Volume, by material and method

GdPdCd (P-62m). Calculations give 22.66 Å³/atom with PET-OMat-S (machine-learned potential), 22.51 Å³/atom with GGA-PBE, 21.29 Å³/atom with GGA-PBEsol, 21.97 Å³/atom with r²SCAN and 22.34 Å³/atom with HSE. Experiment gives 21.67 Å³/atom (diffraction).

AlSeCl7 (P1). Calculations give 28.5 Å³/atom with MACE-MPA-0+D3(BJ) (machine-learned potential), 26.42 Å³/atom with r2SCAN+rVV10, 26.44 Å³/atom with rVV10, 26.76 Å³/atom with PET-MAD-S 1.6+D3(BJ) (machine-learned potential) and 26.29 Å³/atom with rev-vdW-DF2. In the lab it is 28.02 Å³/atom (diffraction).

CaV2O(PO4)2 (Pnma). Calculations give 12.01 Å³/atom with r2SCAN+U. Experiment gives 11.91 Å³/atom (diffraction).

KBe2B2O4(BO3) (Pmn21). Calculations give 11.21 Å³/atom with r²SCAN. Experiment gives 11.23 Å³/atom (293 K, diffraction).

LaVOSe2 (C2/m). Calculations give 18.51 Å³/atom with GGA-PBEsol, 20.01 Å³/atom with SevenNet-l3i5 (machine-learned potential), 19.16 Å³/atom with r2SCAN+rVV10 and 19.4 Å³/atom with r²SCAN. Experiment gives 19.20 Å³/atom (293 K, diffraction).

MgCl2 (R-3m). Calculations give 21.52 Å³/atom with HSE06+D3. In the lab it is 21.88 Å³/atom (diffraction).

Tl4Ni7(PO4)6 (Cm). Calculations give 12.04 Å³/atom with r2SCAN+U+rVV10 and 12.22 Å³/atom with r2SCAN+U. Measurements give 12.13 Å³/atom (diffraction).

C7H5O2Cl (P21). Calculations give 10.43 Å³/atom with PET-MAD-S 1.6+D3(BJ) (machine-learned potential), 10.25 Å³/atom with r2SCAN+rVV10, 10.76 Å³/atom with HSE06+D3 and 10.39 Å³/atom with r2SCAN+D3(BJ). In the lab it is 11.10 Å³/atom (298 K, diffraction).